Compound; Space group; Method; Aggregate shear modulus [GPa]; Isotropic Young's modulus [GPa]; Effective isotropic Poisson ratio; Elastic stiffness coefficient c11 [GPa]; Elastic stiffness coefficient c12 [GPa]; Elastic stiffness coefficient c13 [GPa]; measured
α-CsCl; Pm-3m; B3LYP; 6.58; 17.1; 0.296; 31.6; 5.1; 5.1; shear modulus = 10 GPa (cubic, 293 K, polycrystal average from single-crystal data), Young's modulus = 25 GPa (cubic, polycrystal, 293 K), Poisson's ratio = 0.264 (isotropic value compiled from measured elastic data), C11 = 36.7 GPa (single crystal, 300 K), C12 = 8.848 GPa (300 K)